## EuLiCs$_{2}$Br$_{6}$ (Fm$\bar{3}$m, No. 225)
r²SCAN+rVV10 results
distance to the next valence band of its spin: 0.00 eV

## ordered Rb$_{2}$CuSb$_{0.5}$P$_{0.5}$ (Amm2, No. 38)
r²SCAN+rVV10 results
electron mass (along a): 0.31 m_e
electron mass (along c): 0.51 m_e
electron mass (along b): 0.60 m_e

## AlAgLa$_{3}$ (C2/m, No. 12)
r2SCAN results
states at the Fermi level: 0.88 per eV per atom

## C10H8Hg2N6S4 (C2/c)
r²SCAN+rVV10 results
electrons per atom (filled shells, H 1s): 0.7
band centre from the valence band top (filled shells, H 1s): -5.34 eV
electrons per atom (filled shells, S 3p): 4.2
band centre from the valence band top (filled shells, S 3p): -2.54 eV

## In$_{5}$AgCa (P4/mmm, No. 123)
r2SCAN results
resistivity times mean free path along worst axis: 14.6 ×10⁻¹⁶ Ω m²

## Y4ScSe4 (I4/m)
r2SCAN results
log moment slope with log volume: 1.36
hydrostatic bulk modulus: 73.8 GPa

## MnBiAg$_{2}$S$_{4}$ (Pmn2$_{1}$, No. 31)
r2SCAN results
mean Bader charge (Ag): 0.44 e
mean Bader charge (Bi): 1.30 e
mean Bader charge (Mn): 1.24 e
mean Bader charge (S): -0.86 e

## Mn$_{4}$Ge$_{7}$ (P$\bar{4}$c2, No. 116)
r2SCAN results
computed band gap: 0.0 eV

## C$_{5}$H$_{9}$NO$_{6}$P$_{2}$S (P$\bar{1}$, No. 2)
r²SCAN+rVV10 results
volume: 10 Å³/atom
experimental value: volume = 9.87 Å³/atom (193 K, diffraction)

## Ti6WCo5 (Immm)
r2SCAN results
elastic constant (C44): 81.7 GPa
elastic constant (C55): 94.2 GPa
elastic constant (C66): 82.3 GPa

## Al$_{5}$CuSe$_{8}$ (F$\bar{4}$3m, No. 216)
HSE06 results
computed least direct gap: 1.67 eV
computed band gap with spin-orbit coupling: 1.62 eV

## ordered Ba$_{0.5}$Sr$_{0.5}$PdAs$_{2}$ (Amm2, No. 38)
r2SCAN results
electrons per atom (filled shells, As 4p): 3.8
band centre from the Fermi level (filled shells, As 4p): -3.13 eV